Compound; Space group; Case; experiment; Theory; Remark; Calculated smallest direct gap [eV]
BeZnSe2; I-42d; (110) surface, 5.8 Å film; -; PBEsol+D3(BJ); -; 2.363
wurtzite AlN (11-20) surface; -; t_film = 7.8 Å; bulk AlN (wurtzite, P63mc): band gap = 6.2 eV (298 K); revPBE; -; 2.834
Zn2PI; R3m; freestanding sheet, N = 3 layers; -; PBE+D3; -; 0.923
Cd3SSe2; I-4m2; -; -; HSE06@PBE; -; 1.491
Ga2NAs (11-20) surface; P3m1; t_film = 9.0 Å; -; hybrid DFT (HSE06); -; 0.970
rocksalt RbF (001) surface; -; t_film = 11.5 Å; bulk RbF (Fm-3m): optical gap = 9.5 eV (lowest absorption peak); SCAN; -; 5.716
2H-WSSe; P63mc; sheet, 2 layers; WSSe (alloy, P63/mmc): optical gap = 1.77 eV (1 layer, micro-photoluminescence peak); HSE06@PBE; -; 1.723
orthorhombic BaCl2 (010) surface; -; t_film = 4.7 Å; -; HSE06@PBE; -; 7.149
ordered Mg0.5Zn0.5Cl2; P2/m; freestanding sheet, number of layers: 1; -; PBEsol+D3(BJ); -; 4.752
ordered Hf0.5Ti0.5S2; C2/c; freestanding sheet, N = 2 layers; -; r²SCAN+D3(BJ); -; 0.780
Zr2TiSe6; C2/m; freestanding sheet, number of layers: 1; -; r²SCAN+D3(BJ); -; 0.443
B2CSe; R3m; freestanding sheet, number of layers: 1; -; HSE06@PBE; -; 3.480
ordered Ba0.5Sr0.5F2 (11-20) surface; R-3m; t_film = 8.6 Å; -; HSE06@PBE; -; 7.461
SnGeSSe; Pmc21; sheet, 2 layers; -; HSE06@PBE; -; 1.866
MoSeTe; P-3m1; -; -; DFT (PBEsol); -; 1.230
BiSbSeTe2; R3m; sheet, 1 layer; -; HSE06@PBE; -; 1.727
MgO (110) surface; F-43m; t_film = 8.2 Å; bulk MgO (rock-salt, Fm-3m): band gap = 7.8 eV (approximate); DFT (PBEsol); -; 2.970
CsKTe3; Cmc21; -; -; HSE06@PBE; -; 0.911
ordered Mg0.25Zn0.75O (11-20) surface; P3m1; t_film = 4.9 Å; Mg0.25Zn0.75O (alloy, wurtzite, P63mc): band gap = 3.8 eV (film, 300 K, optical absorption); PBE+D3(BJ); -; 2.119
rutile GeO2 (100) surface; -; t_film = 11.2 Å; bulk GeO2 (rutile, P42/mnm): optical gap = 5.35 eV (direct-allowed transition); DFT (PBE); -; 1.750
rock-salt AgCl; Fm-3m; (001) surface, 10.9 Å film; bulk AgCl (Fm-3m): smallest direct gap = 5.1 eV (roughly, at an unstated temperature, from the absorption edge); HSE06@PBE; -; 3.805
Au2O3; Fdd2; -; -; DFT (PBEsol); -; 1.187
3C-SiC; F-43m; (110) surface, 4.7 Å film, hydrogen-capped; bulk SiC (cubic, F-43m): smallest direct gap = 6.0 eV (300 K); RPBE+D3; -; 2.880
In2AlSb3; P3m1; -; -; DFT (PBEsol); doubtful: the gap is so narrow that the bands may be crossed or inverted; 0.125